DFT results

With PBEsol, at 300 K with vibrations, we obtain for La3MgBi5 (P63/mcm) a finite-temperature volume V at 300 K (DFT-PBEsol, vibrations included) of 29.99 Å^3/atom.
Calculations on t-ZrO$_2$ with vdW-DF3-opt2 yield a formation enthalpy of -3.6 eV per atom. As measured, ZrO2 (baddeleyite, P21/c) has a formation enthalpy of -258.2 kcal/mol.
With DFT-r2SCAN, we obtain for GaNaBr$_3$ (#148) a formation enthalpy of -1.3 eV per atom.
Calculations on PtPbF$_6$ (#166) with r2SCAN+rVV10 yield a ρ of 8.03 g/cm³ and a cohesive energy E$_c$ of 3.83 eV per atom. Experiment gives PtPbF6 (R-3m) a density of 7.98 g/cm³ (BaGeF6 type, powder).
Calculations on InNi$_3$N (#221) with DFT-r2SCAN yield an electron-phonon resistivity at 300 K of 25 μΩ-cm.
With DFT-r2SCAN, we obtain for marcasite-type OsP$_2$ (#58) a static ε$_r$ of 28.
Calculations on chalcopyrite AlCuTe$_2$ with r2SCAN, of the electrons alone yield an index of refraction of 2.930 and a birefringence δ of 0.005. In experiments on AlCuTe2 (I-42d), the refractive index is 3.3 (chalcopyrite).
Calculations on Na3AsS4 (P-421c) with DFT-PBEsol yield an atomic volume of 21 Å^3/atom.
With DFT-r2SCAN, we obtain for Ti3Nb3HgIn (P4mm) an atomic volume of 18 Å^3/atom.
With r2SCAN+rVV10, from the optical spectrum, we obtain for MgNa$_2$CsP (#129) a free-carrier plasma frequency ω$_p$ of 2.99 eV.
With r2SCAN+rVV10, we obtain for Sc2BiAs (R-3m) a formation enthalpy of -1.2 eV per atom.
With DFT-r2SCAN, we obtain for ZnSb2O4 (P42/mbc) an atomic volume of 16 Å^3/atom. As measured, ZnSb2O4 (P42/mbc) has a volume of 15.28 Å³/atom (diffraction).
With the Bethe-Salpeter equation (on r2SCAN's bands), we obtain for LiAlC$_2$O$_6$ (#148) a S$_1$ exciton binding energy (BSE) of 2.967 eV, an E(first bright exciton) − E(S$_1$) of 1080 meV and a singlet–triplet energy gap ΔE$_{ST}$ of 366.9 meV.
With DFT-r2SCAN, we obtain for ScCaS$_2$ (#166) a formation enthalpy of -2.3 eV per atom.
Calculations on BaRhInSn2 (I4mm) with DFT-r2SCAN yield a formation enthalpy of -0.6 eV per atom.
With DFT-r2SCAN, we obtain for Zn$_2$AuRh (#123) an atomic volume of 14 Å^3/atom.
Calculations on Pd$_2$LaSiP (#107) with DFT-r2SCAN yield an electron-phonon resistivity at 300 K of 23 μΩ-cm.
With r2SCAN, at 300 K with vibrations, we obtain for Ni2Si3P5 (Imm2) a phonon-corrected volume V at 300 K from the r2SCAN meta-GGA of 17.09 Å^3/atom.
With r2SCAN+rVV10, we obtain for PbBi2S4 (Pnma) a total magnetic moment per atom of 0.0 μB per atom.
Calculations on Li2MgCd (Fm-3m) with DFT-r2SCAN yield a total solar absorptance of a smooth, flat surface of 21 %, a plasmonic figure of merit −ε′/ε″ at 633 nm of 0.89, a 633 nm reflectivity of 68 %, a light transmittance τ$_v$ of a layer of thickness 10 nm under daylight illumination of 26 %, a reflectance contrast between polarisations at 633 nm of 0 points and a ratio of the second-largest to the largest principal plasma energy of 1.
Calculations on InNa$_2$O$_2$F (#194) with DFT-r2SCAN yield an atomic volume of 12 Å^3/atom.
Calculations on Os$_2$HfMg (#225) with DFT-r2SCAN yield an atomic volume of 16 Å^3/atom.
Calculations on GaSe (#164) with HSE06+D3 yield a theoretical band gap E$_g$ of 1.6 eV. In the lab, GaSe (ε) shows a band gap of 2.0 eV (298 K, direct).
Calculations on CdZrB$_2$O$_6$ (#148) with r2SCAN, averaged at 300 K yield an average hole effective mass of 1.32 m0.